DFT results

## PtCuAl$_2$ in P2$_1$, (100) surface, 14.2 Å slab
DFT (PBEsol) results
density of states within about 0.2 eV of the Fermi level: 0.297 states/eV per atom

## ZnBi in Pbca, (001) surface, 4.1 Å slab
DFT (r2SCAN) results
computed smallest direct gap: 1.014 eV

## BeNi$_3$Al$_2$, thin film exposing the (010) face, ~12 Å thick ({110} of the parent cubic lattice), outermost Al replaced by Si
DFT (PBE) results
mean distance to the nearest neighbour: 2.335 Å
height between the outermost atoms: 9.834 Å
distance from a replaced site to the nearest atom of the rest of the film: 2.351 Å

## Au$_4$Br$_3$Cl in Imm2
r2SCAN+D3(BJ) results
remark: doubtful: it includes the strain energy of another functional's geometry
energy of mixing from AuCl and AuBr in the I41/amd structure: 0.102 meV/atom

## In$_3$GaSbP$_3$ in R3m
PBEsol+D3(BJ)-ATM results
longitudinal speed of sound in a polycrystal: 4.582 km/s
transverse speed of sound in a polycrystal: 2.448 km/s
elastic Debye temperature: 277.0 K

## TiSiC$_2$ in R3m
DFT (PBE) results
lattice constant a: 3.191 Å
lattice constant c: 16.10 Å

## Pb$_4$SSe$_2$Te in Cm
rev-vdW-DF2 results
computed smallest direct gap: 0.889 eV

## tetragonal cesium superoxide in I4/mmm, (001) surface, 14.3 Å slab
DFT (PBE) results
work function: 3.8 eV

## Co$_2$NiSi$_6$ in Immm, (100) surface, 3.8 Å slab
PET-OMat-S (machine-learned potential) results
surface energy: 1.5 J/m²

## In$_5$AlN$_6$ in P3m1, substitutional Sn on the In site (site 1 of 5), 1 out of 15
DFT (PBE) results
remark: doubtful
substitution energy: 0.1 eV

## Sc$_4$SeTe$_2$S$_3$, free-standing 2D crystal
DFT (PBE) results
formation energy: -1.5 eV per atom

## Y$_2$Sc$_3$N$_5$ in C2/m, substitutional Zr on the Y site, Zr doping level: 16.7%
DFT (PBEsol) results
lattice constant a: 10.29 Å
lattice constant b: 4.626 Å
lattice constant c: 7.277 Å
mean distance from the doped site to its 6 nearest neighbours: 2.253 Å
change in volume per atom: -1.653 %

## rhombohedral graphite (carbon) in R-3m
DFT (PBE) results
remark: doubtful: the gap is so narrow that the bands may be crossed or inverted
computed smallest direct gap: 0.037 eV
measured: C (diamond, Fd-3m): smallest direct gap = 7.12 eV (single crystal, 133 K, reflectance)

## zinc(II) sulfide (ZnS) in P4$_2$/mnm, (001) surface, 3.8 Å slab
DFT (PBE) results
remark: doubtful: it includes the strain energy of another functional's geometry
surface energy: 0.5 J/m²

## alpha-germanium monoselenide, free-standing 2D crystal, 1 layer thick
GLLB-SC results
computed band gap: 1.9 eV
measured: GeSe (Pnma): band gap = 1.26 eV (nanostructure, 4 layers, diffuse reflectance)

## CdI2-type hafnium disulphide, free-standing 2D crystal, 2-layer-thick film
optB88-vdW results
ionization potential: 6.7 eV